r2SCAN predicts that Cu4GaSi3Y2 [P-4m2] (remark: metallic, and in good metals electrons carry most of the heat) has a Pugh's ratio B/G of 1.88, a longitudinal wave velocity of 5.75 km s⁻¹, a sound velocity vT (shear mode) of 3.21 km s⁻¹, a Debye velocity of 3.57 km s⁻¹, a Debye temp. of 424 K and an amorphous limit of the lattice thermal conductivity of 1.1 W/m-K.
HSE06 predicts that AsFeSe [P21] has a calculated energy band gap of 1.63 eV. Experimentally, AsFeSe (P21/c) has a band gap of 0.6 eV (Arrhenius slope of resistivity).
r2SCAN predicts that Nb6PdV [I4/mmm] has a N(EF) of 0.87 per eV per atom.
r2SCAN gives GeHPtPu [P-6m2] a Fermi-level DOS including spin-orbit effects of 0.76 per eV per atom.
r2SCAN+U predicts that Cs2F6Mn [Fm-3m] has an energy separation between the spin-up and spin-down valence band maxima of 0.42 eV and a spin splitting between the conduction band edges of 0.68 eV.
r2SCAN+rVV10 predicts that At5Ba2Cs [Immm] has an average atomic basin volume of cesium from Bader analysis of 44.8 Å^3, an average atomic basin volume of barium from Bader analysis of 29.7 Å^3 and an average atomic basin volume of astatine from Bader analysis of 60.2 Å^3.
r2SCAN gives Sc3Pd4Al2 [P-3m1] a nearest-neighbour Pd–Al distance of 2.68 Å and a nearest-neighbour Sc–Pd distance of 2.70 Å.
r2SCAN+rVV10 predicts that C20H20N2O6 [P-1] has a calculated energy band gap of 2.15 eV.
r2SCAN predicts that Ag3Au12Sn [P4/mmm] has a ρλ figure of merit along the worst transport axis of 12.1 ×10⁻¹⁶ Ω m².
r2SCAN predicts that AgNbPt6 [P4/mmm] has a volume-normalized absorption cross section of a small nanosphere in water (400–700 nm) of 8.3 μm²/μm³ and a volume-normalized absorption cross section of a small nanosphere in water (700–1350 nm) of 2.9 μm²/μm³.
r2SCAN+U gives Ca3Cr2LaO12Ti2 [P1] an electron effective mass along [001] of 2.6 m_0 and a me* along [1−10] of 4.0 m_0.
r2SCAN+rVV10 gives C6H4AgN3O3 [P-1] a mn* at 18° to the bc-plane normal of 2.1 m_0, an effective mass of electrons at an angle of 20° to the crystallographic b axis of 3.3 m_0 and an electron effective mass at 8° from the normal to the ab plane of 9.3 m_0.
r2SCAN+rVV10 predicts that Rb2Li4BiSb [Pmm2] has an average Bader charge of Rb of 0.71 e, an average Bader charge of Li of 0.85 e, an average Bader charge of Bi of -2.39 e and an average Bader charge of Sb of -2.44 e.
r2SCAN shifted to the HSE06 gap gives ordered Rb2Mg0.5Cd0.5Pb [C2/m] a n∞ of 3.56, an ε_inf of 12.7, a n at 589 nm of 2.63, an optical birefringence (λ → ∞) of 0.855, a birefringence value (Δn) at λ = 589 nm of 1.345 and a direct absorption edge (α = 1 μm⁻¹) of 0.66 eV.
r2SCAN gives HfMg2Pd3 [P4/mmm] a Fermi-level DOS including spin-orbit effects of 0.47 per eV per atom.
r2SCAN predicts that Ag5AuPd6 [C2/m] has an avg. Im ε_inter for λ from 800 to 2500 nm of 24.